In$_{2}$PI in R3m, cell parameters taken from In$_{2}$PBr; r²SCAN+D3(BJ); calculated lowest direct bandgap 1.239 eV
rhombohedral double perovskite Ba$_{2}$BiTaO$_{6}$, (0001)-plane biaxial strain: -2%; PBE0@PBE; calculated lowest direct bandgap 4.499 eV [observed: Ba2BiTaO6 (R-3): band gap = 3.2 eV (film, 40 nm, optical absorption)]
4H-SiC, under 2.5 GPa; GW (G₀W₀@PBEsol); calculated lowest direct bandgap 4.347 eV [observed: SiC (3C, F-43m) at ambient pressure: smallest direct gap = 6.0 eV (298 K)]
Ga2AsP in Cm, +1% uniaxial strain along [001]; HSE06@PBE; calculated lowest direct bandgap 1.855 eV [observed: GaP0.5As0.5 (alloy, F-43m): smallest direct gap = 2.04 eV (polycrystal, 1e+17 carriers per cm³, 300 K, electroreflectance)]
TiO2 in P3121, +1% biaxial strain in the (0001) plane; GFN1-xTB (tight binding); calculated lowest direct bandgap 3.188 eV [observed: unstrained TiO2 (anatase, I41/amd): smallest direct gap = 3.5 eV]
MoS$_{3}$, isolated sheet, uniaxial ε = +0.75% along the shortest lattice translation; HSE (remark: doubtful: the cells may differ in a second way, such as a distortion that only some of them made, so their differences needn't come from the stated change); calculated lowest direct bandgap 2.180 eV
Bi2Sb2Se3TeS2, sheet; GLLB-SC; calculated lowest direct bandgap 1.503 eV
InAlPAs in P3m1, (0001)-plane biaxial strain: -1.6%; HSE06@PBE; calculated lowest direct bandgap 1.277 eV
ZrSnSe$_{4}$ in P$\bar{3}$m1, (0001)-plane biaxial strain: +2.4%; HSE06@PBE; calculated lowest direct bandgap 1.514 eV
Ti$_{3}$Pt$_{2}$NiGe$_{3}$ in I$\bar{4}$m2; GW (G₀W₀@PBEsol); calculated lowest direct bandgap 0.996 eV
CuP$_{2}$ in P2$_{1}$/c, +0.75% [010]/[001] shear strain; GGA-PBE; calculated lowest direct bandgap 0.869 eV
LaScSi$_{2}$O$_{7}$ in C2, under 8 GPa; PBE0; calculated lowest direct bandgap 7.741 eV
BaSrFeH$_{6}$ in F$\bar{4}$3m; GW (G₀W₀@PBE); calculated lowest direct bandgap 2.271 eV
ScInGa$_{2}$O$_{6}$ in R3, (0001)-plane biaxial strain: +0.75%; PBE0; calculated lowest direct bandgap 5.232 eV
Mg$_{2}$Cd$_{2}$HgS$_{5}$ in R3m; HSE; calculated lowest direct bandgap 1.951 eV
zinc-blende ZnS in F$\bar{4}$3m, +0.75% [001]/[110] shear strain; GGA-PBE; calculated lowest direct bandgap 1.999 eV [observed: unstrained ZnS (F-43m): band gap = 3.7 eV (295 K, optical transmission)]